DFT results

Formula  Symmetry  Case  experiment  Theory  Remark  Result
rhombohedral Cs2K2BeAs2  R-3m, no. 166  -  -  r²SCAN  -  lattice constant a 5.815 angstrom; cell length c 28.18 angstrom; ρ_calc 3.036 g/cm3; average nearest-neighbor distance 2.938 angstrom
tetragonal KRbAl2O4  I-4, no. 82  -  -  r²SCAN  -  average ε∞ 2.643; directionally averaged long-wavelength refractive index 1.626; extraordinary minus ordinary refractive index -0.007
trigonal TiVBr6  P-31m, no. 162  -  -  r²SCAN+D3(BJ)  -  maximum zone-centre vibrational frequency of the computational cell 310.6 1/cm; maximum local spin moment 2.341 μ_B
rhombohedral Sc2GeS  R-3m, no. 166  -  -  rev-vdW-DF2  -  mean atomic volume 19 A^3/atom
MgZn3O4  P-43m  -  -  rigid-ion Morse (force field)  -  enthalpy of mixing ΔH_mix from the F-43m end members ZnO and MgO -0.140 meV atom⁻¹
monoclinic Na2CaSnSTe3  Cm, no. 8  +3% biaxial strain in the (100) plane, other dimensions held  -  r²SCAN  without LO-TO splitting  highest Γ-point phonon frequency 300 1/cm
trigonal W2Cu  P-3m1, no. 164  -  -  EAM (force field)  -  elastic stiffness coefficient c44 88.65 GPa; Poisson's ratio (Hill) 0.308; longitudinal sound velocity vl (polycrystalline) 4.721 km/s; transverse elastic wave velocity in the polycrystal 2.488 km/s; θD from the mean sound velocity 333.7 K
cubic Cu2Ge  Fm-3m, no. 225  -  -  PET-OMat-S (machine-learned potential)  -  E_f 0.1 eV per atom
monoclinic K2PdO3  C2/m, no. 12  -  -  WC  -  computed Eg (direct) 0.661 eV
hexagonal Ti4Mg3  P6/mmm, no. 191  on the lattice of Ti4Al3  -  PET-MAD-S 1.6 (machine-learned potential)  without LO-TO splitting  highest Γ-point phonon frequency 539 1/cm
open-framework Si (Si24)  Cmcm  +2.25% shear strain between [010] and [001]  -  GGA-PBEsol  -  E_strain 1.142 meV atom⁻¹; shear stress τ 0.755 GPa
orthorhombic BaS3  Aea2, no. 41  -2.4% uniaxial strain along [010]  -  r²SCAN  -  total (electronic + ionic) dielectric constant 10
Ta2WReP4  P-6m2  -  -  rSCAN  doubtful: it includes the strain energy of another functional's geometry  E_f -0.7 eV per atom
cubic Ba2ZnGe  Fm-3m, no. 225  -  -  r²SCAN  -  mean atomic volume 33 A^3/atom
Ag2ZnPbTe4  I-42m  -  -  LDA  -  mean atomic volume 31 A^3/atom
orthorhombic Sc4Zn3CdSn4  Imm2, no. 44  -  -  HSEsol  -  DOS within ~0.4 eV of EF 0.334 states/eV per atom
rhombohedral TlFeB2O6  R-3, no. 148  on the lattice of InFeB2O6  -  r²SCAN  -  maximum local spin moment 4.096 μ_B
La2Ag3Cu  Cm  -  -  r²SCAN  -  E_f -0.3 eV per atom
MgInCl3  Pm-3m  -  -  vdW-DF-cx  -  computed band gap 3.6 eV
hexagonal TiSi  P6_3/mmc, no. 194  -  -  PET-OMAD-S (machine-learned potential)  without LO-TO splitting  highest Γ-point phonon frequency 444 1/cm
cotunnite HfO2  Pnma  -2.4% biaxial strain in the (001) plane  unstrained HfO2 (P21/c): volume 11.53 Å³/atom (diffraction)  HSE06  -  mean atomic volume 10 A^3/atom
monoclinic ZrTi3Si4  Cm, no. 8  +2% uniaxial strain along [100], other dimensions held  -  r²SCAN  without LO-TO splitting  highest Γ-point phonon frequency 457 1/cm
cubic Pt7Ni  Fm-3m, no. 225  +2% biaxial strain in the (001) plane  -  r²SCAN  -  wavenumber of the lowest-lying optical phonon at the Brillouin zone centre (negative if imaginary) 71.36 1/cm
SrNiSi  P4/nmm  -  -  MACE-MPA-0 (machine-learned potential)  -  E_f -0.5 eV per atom
MgZn3S3Se  Amm2  -3% biaxial strain in the (001) plane, other dimensions held  -  r²SCAN  without LO-TO splitting  highest Γ-point phonon frequency 389 1/cm
rhombohedral Mg5In  R32, no. 155  -  -  r²SCAN  -  lattice constant a 5.500 angstrom; cell length c 15.45 angstrom; ρ_calc 2.909 g/cm3; average nearest-neighbor distance 3.155 angstrom
monoclinic SrZn2F6  C2/m, no. 12  -  -  vdW-DF-cx  -  computed Eg (direct) 5.084 eV
monoclinic Pb3Zn2Se5  C2/m, no. 12  -  -  GGA-PBEsol  -  shear modulus (VRH average) 9.71 GPa; Young's modulus (Voigt–Reuss–Hill average) 24.81 GPa; Poisson's ratio (Hill) 0.277; longitudinal sound velocity vl (polycrystalline) 2.097 km/s; transverse elastic wave velocity in the polycrystal 1.164 km/s; θD from the mean sound velocity 129.4 K
SnGe3C2  P3m1  at 5 GPa  -  GGA-PBEsol  -  wavenumber of the lowest-lying optical phonon at the Brillouin zone centre (negative if imaginary) 60.97 1/cm
monoclinic La2Pt2IBr  C2/m, no. 12  -  -  LDA  doubtful  hole effective mass mh* harmonically averaged over directions 0.776 m_e
rhombohedral Mg3GeN3  R-3, no. 148  -  -  PET-MAD-S 1.6 (machine-learned potential)  -  bulk elastic modulus 56 GPa
rhombohedral CdRhF6  R-3, no. 148  -  -  HSE06  -  E_f -1.9 eV per atom